DFT results

GGA-PBE run on KCuBi2O6 (potassium copper bismuth oxide) (space group R32) finished: net magnetic moment μ = 0.02 μB per atom
WC run on WMoC (tungsten molybdenum carbide) (space group P3m1), (11-20) surface, film thickness 4.6 Å finished: average DOS within approximately ±0.2 eV of the Fermi level = 0.872 states/eV per atom
rev-vdW-DF2 run on (100) TiO2-B surface, film thickness 11.8 Å (remark: doubtful: it includes the strain energy of another functional's geometry) finished: specific surface energy = 0.89 J/m²; vs measured: TiO2 (rutile, P42/mnm): mean surface energy 2.2 J/m² (calorimetry)
GGA-PBE run on (100) ThCr2Si2-type Pd2LaAs2 surface, film thickness 8.7 Å finished: specific surface energy = 0.99 J/m²
GGA-PBE run on ordered K0.75Rb0.25H (space group Pm-3m) finished: cell volume per atom = 24.5 Å³ per atom
GGA-PBEsol run on ilmenite TiMgO3 finished: cell volume per atom = 10.2 Å³ per atom; vs measured: volume 10.25 Å³/atom (diffraction)
r²SCAN run on (010) GeZrO4 surface (space group Cmmm), film thickness 6.7 Å finished: specific surface energy = 1.02 J/m²
PET-OMat-S (machine-learned potential) run on InAlN2 (space group Pna21), (100) surface, 14.3 Å film finished: specific surface energy = 1.61 J/m²